{"formula": "InGaSe2", "sg": "C2/m, no. 12", "case": "two-dimensional structure, 1-layer", "xc": "PET-OMat-S+D3(BJ) (machine-learned potential)", "E_f [eV atom⁻¹]": -0.4}
{"formula": "HgZnSe2", "sg": "P6_3mc, no. 186", "xc": "PET-OMAD-S (machine-learned potential)", "isotropic shear modulus μ (Hill approximation) [GPa]": 19.77, "Hill Young's modulus EH [GPa]": 52.98, "elastic stiffness constant C11 [GPa]": 78.30, "elastic stiffness constant C12 [GPa]": 43.38, "elastic stiffness constant C13 [GPa]": 38.09, "elastic stiffness constant C33 [GPa]": 102.8}
{"formula": "NbVO5", "sg": "Cm, no. 8", "xc": "DFT-PBEsol", "volume per atom [Å^3/atom]": 13}
{"formula": "W3MoGeSi7", "sg": "Pmm2, no. 25", "case": "neutral germanium on the tungsten site (next to 1 Ge and 9 Si), relative to the pure elements, supercell of 24 atoms", "xc": "DFT-PBE", "remark": "doubtful: it includes the strain energy of another functional's geometry", "E_form [eV]": 5.2}
{"formula": "HfZr2N3", "sg": "P-3m1, no. 164", "xc": "DFT-PBE", "E_f [eV atom⁻¹]": -1.8}
{"formula": "ThCu2Si2", "sg": "I4/mmm, no. 139", "case": "(100) face, t_film = 4.1 Å", "xc": "DFT (LDA)", "WF [eV]": 4.2}
{"formula": "In3P2As", "sg": "P3m1, no. 156", "case": "zinc dopant on an indium site (next to 3 As and 1 P), site fraction 1/12", "xc": "PET-OMat-S (machine-learned potential)", "substitutional energy [eV]": 0.3}
{"formula": "AlTaO4", "sg": "C2/m", "case": "(100) surface, 17.4 Å film", "xc": "DFT-PBE", "valence band maximum below the vacuum level [eV]": 7.7}
{"formula": "TaNbAsP", "sg": "Pc", "xc": "DFT-PBEsol", "E_f [eV atom⁻¹]": -0.9}
{"formula": "paratellurite (tellurium(IV) oxide)", "case": "(101) face, t_film = 8.1 Å", "xc": "MACE-MPA-0 (machine-learned potential)", "specific surface energy [J m⁻²]": 0.3}
{"formula": "KIn2Ga2", "sg": "I4/mmm, no. 139", "case": "(100) face, t_film = 11.5 Å", "xc": "DFT (LDA)", "calculated Eg [eV]": 0.0}
{"formula": "IrCo2Ag", "sg": "Pmmm, no. 47", "xc": "SevenNet-l3i5 (machine-learned potential)", "lowest optical phonon frequency at Γ (imaginary shown as negative) [cm-1]": 62.51}
{"formula": "RbBSe3", "sg": "P21/c", "xc": "HSE06@PBE", "calculated Eg [eV]": 2.5}
{"formula": "D022-TiGa3", "case": "(100) face, t_film = 7.6 Å", "xc": "DFT-PBEsol", "WF [eV]": 4.5}
{"formula": "MnVBi2", "sg": "P-3m1, no. 164", "case": "(11-20) face, t_film = 4.2 Å", "xc": "DFT-PBE", "magnetic moment [μ_B/atom]": 1.5}
{"formula": "ZrTiN2I2", "sg": "Pmm2, no. 25", "case": "two-dimensional structure, 2-layer", "xc": "DFT-PBE", "remark": "doubtful", "valence band maximum below the vacuum level [eV]": 5.3}
{"formula": "Au3AgIn", "sg": "P3m1, no. 156", "case": "neutral vacant gold site (next to 2 Ag, 6 Au and 3 In), 30-atom supercell", "xc": "DFT-PBE", "remark": "doubtful", "density of states within about 0.4 eV of the Fermi energy [states/eV per atom]": 0.385}
{"formula": "LaTeF", "sg": "P4/nmm, no. 129", "case": "arsenic dopant on a tellurium site, site fraction 1/8", "xc": "DFT (LDA)", "remark": "doubtful: the moment doesn't fit the electron count, so bands are partly filled on this k-mesh", "total spin moment ms of the cell [μ_B]": 0.555, "maximum local spin moment [μ_B]": 0.327}
{"formula": "YZrCl2", "case": "two-dimensional structure", "xc": "DFT (r2SCAN)", "remark": "doubtful", "density of states within about 0.4 eV of the Fermi energy [states/eV per atom]": 0.588}
{"formula": "güggenite (MgCu2O3)", "measured": "volume = 9.94 Å³/atom (diffraction)", "xc": "DFT-PBE", "volume per atom [Å^3/atom]": 10}
{"formula": "MgCdIn4O8", "sg": "F-43m, no. 216", "xc": "revPBE+D3(BJ)", "E_f [eV atom⁻¹]": -1.6}
{"formula": "As2Sb2SeTe2S3", "case": "two-dimensional structure", "xc": "revPBE", "remark": "doubtful", "valence band maximum below the vacuum level [eV]": 5.2}
{"formula": "TiWTaC3", "sg": "Pm, no. 6", "case": "neutral vacant tantalum site (site 1 of 2), relative to the pure elements, supercell of 24 atoms", "xc": "AM05", "remark": "doubtful: it includes the strain energy of another functional's geometry", "E_form [eV]": 5.1}
{"formula": "InAlSbBi", "sg": "R3m", "xc": "DFT-PBE", "E_f [eV atom⁻¹]": 0.0}
{"formula": "Al5In3P6As2", "sg": "C2, no. 5", "xc": "DFT-PBE", "electron effective mass m* [m₀]": 0.39}
{"formula": "wurtzite cadmium(II) selenide", "case": "(11-20) face, t_film = 8.6 Å", "measured": "CdSe (P63mc): ionisation energy = 6.62 eV (photoemission)", "xc": "DFT-PBE", "valence band maximum below the vacuum level [eV]": 5.8}
{"formula": "TaZrS4", "sg": "P2/m, no. 10", "case": "neutral vacant tantalum site, 24-atom supercell", "xc": "PBE+D3(BJ)", "density of states within about 0.4 eV of the Fermi energy [states/eV per atom]": 0.233}
{"formula": "L10 PdPt", "xc": "MACE-MPA-0 (machine-learned potential)", "isotropic shear modulus μ (Hill approximation) [GPa]": 59.30, "Hill Young's modulus EH [GPa]": 162.2, "alloy formation energy referenced to the Fm-3m phases of platinum and palladium [meV/atom]": -32.47, "Poisson's ratio from the Hill-averaged bulk and shear moduli": 0.367, "polycrystalline longitudinal sound velocity [km/s]": 4.175, "shear sound speed (polycrystalline) [km/s]": 1.912}
{"formula": "PdPt3", "sg": "Pm-3m", "xc": "DFT-PBEsol", "highest zone-center phonon frequency of the computed cell [cm-1]": 208.6}
{"formula": "TiTaCN", "sg": "R3m, no. 160", "case": "boron dopant on a carbon site, site fraction 1/7", "xc": "r²SCAN+SOC", "density of states within about 0.4 eV of the Fermi energy [states/eV per atom]": 0.313}
{"formula": "NiAgCu2", "sg": "P-3m1, no. 164", "case": "(10-10) face, t_film = 4.6 Å", "xc": "DFT (LDA)", "density of states within about 0.2 eV of the Fermi energy [states/eV per atom]": 0.705}
{"formula": "MgZnSn2O6", "sg": "R3, no. 146", "xc": "rigid-ion Morse (force field)", "elastic stiffness constant C44 [GPa]": 47.26, "Poisson's ratio from the Hill-averaged bulk and shear moduli": 0.311, "polycrystalline longitudinal sound velocity [km/s]": 6.160, "shear sound speed (polycrystalline) [km/s]": 3.223, "Debye temperature (elastic) [K]": 477.8}